{"formula": "Bi2Te2Se", "sg": "Immm, #71", "xc": "PBEsol", "formation energy [eV/atom]": -0.19, "experimental value": "Bi2Te2Se (R-3m): formation enthalpy = -102 kJ/mol (at 298 K, by electromotive force measurements)"}
{"formula": "LaAuGa6", "sg": "P4/mmm", "case": "-1% biaxial strain in the (100) plane", "xc": "PBEsol", "volume [Å³/atom]": 19.1}
{"formula": "Ti6PtSn", "sg": "Pm-3", "xc": "MS-B86bl", "volume [Å³/atom]": 16.8}
{"formula": "OsHI6", "sg": "C2/m", "case": "at 2 GPa", "xc": "r²SCAN+D3(BJ)", "density of states within about 0.4 eV of the Fermi level [states/eV per atom]": 0.874, "highest zone-centre vibration of the computed cell [cm⁻¹]": 972.6}
{"formula": "SrPbHf2O6", "sg": "Imm2", "case": "-2% uniaxial strain along [001]", "xc": "r2SCAN", "longest distance from Pb to its first shell of neighbours [Å]": 2.614, "mean transverse strain [%]": 0.631}
{"formula": "2H-Ag", "case": "under biaxial strain of +2% in the (11-20) plane", "xc": "HSEsol", "lowest optical phonon at the zone centre (negative if imaginary) [cm⁻¹]": 63.11}
{"formula": "Ga3Pd2", "sg": "P-3m1, #164", "xc": "HSE06", "elastic constant C33 [GPa]": 225.2, "elastic constant C44 [GPa]": 43.15, "Poisson's ratio (Hill average)": 0.322, "longitudinal speed of sound in a polycrystal [km/s]": 4.628, "transverse speed of sound in a polycrystal [km/s]": 2.371, "elastic Debye temperature [K]": 312.0}
{"formula": "OsNaO3", "sg": "R-3c, #167", "xc": "PBEsol+SOC", "computed band gap [eV]": 0.00, "experimental value": "OsNaO3 (Pnma): band gap = 0.1 eV (extrapolated to 0 K, by optical conductivity)"}